First-principles data

| compound | symmetry | case | theory | remark | result | observed |
|---|---|---|---|---|---|---|
| monoclinic ordered InP₀.₅As₀.₅ | Cm | - | r²SCAN | - | directionally averaged hole effective mass (harmonic mean) 0.064 m_0 | - |
| rhombohedral CaSrNCl | R3m | - | PET-OMAD-S (machine-learned potential) | - | ΔE_f -1.6 eV atom⁻¹ | - |
| tetragonal ZrZn₄P₂As₂ | P4/mmm | - | rev-vdW-DF2 | - | electronic density of states near the Fermi level (within about 0.2 eV) 0.177 states/eV per atom | - |
| Li2TaNbO6 | R3 | +2% uniaxial strain along [0001] | PET-OMAD-S (machine-learned potential) | - | mean atomic volume 11 Å³ per atom | - |
| C15 Zn₂Zr | - | - | RPBE | - | mean atomic volume 17 Å³ per atom | volume 16.86 Å³/atom (diffraction) |
| Bi2Te2Se | R-3m | -4.5% biaxial strain in the (0001) plane | GW (G0W0@PBEsol) | - | theoretical E_g 0.4 eV | Bi2Te2Se (R-3m): band gap 0.3 eV (n-type) |
| CoCu3 | R-3m | -4.5% biaxial strain in the (11-20) plane | LAK | - | magnetic moment 0.5 Bohr magnetons per atom | - |
| C15 Fe₂Sc | - | - | PBEsol | - | bulk elastic modulus 156 GPa | - |
| trigonal HgCd₅S₂Se₄ | P3m1 | +2.4% equibiaxial strain in (0001), other strain components zero | HSE06@PBE | - | theoretical direct gap E_g,dir 0.972 eV | - |
| SnSb₂Te₄ | - | freestanding sheet, in-plane strain: -1%, biaxial | PBEsol | - | average nearest-neighbour interatomic distance 3.023 angstrom; thickness excluding van der Waals radii 11.11 angstrom; shortest Sb–X distance (X in the first shell) 2.965 angstrom; distance from Sb to its farthest first-shell neighbor 3.144 angstrom | - |
| MnFe2Pt2Co7 | Pmm2 | +4.5% shear strain between [100] and [010] | PBE | - | average nearest-neighbour interatomic distance 2.498 angstrom; shortest Pt–X distance (X in the first shell) 2.547 angstrom; distance from Pt to its farthest first-shell neighbor 2.775 angstrom | - |
| hexagonal BiGaInI | P6₃mc | - | PBE | doubtful | electronic density of states near the Fermi level (within about 0.2 eV) 0.100 states/eV per atom | - |
| monoclinic TiWZr₂Si₄ | Pm | uniaxially strained by -2.4% along [100] | SevenNet-l3i5 (machine-learned potential) | - | strain energy 6.710 meV atom⁻¹; uniaxial stress (+ tensile, − compressive) -5.658 GPa | - |
| GeSe (germanium selenide) | - | freestanding sheet, in-plane strain: +3%, biaxial | PBE | - | EA 3.8 eV | - |
| MgSc2C2 | P-6m2 | -0.5% biaxial strain in the (0001) plane | AM05 | - | mean atomic volume 15 Å³ per atom | - |
| tetragonal ordered In₀.₂₅Ga₀.₂₅Al₀.₅N | P4̄2m | - | RPBE | - | ΔE_f -0.6 eV atom⁻¹ | - |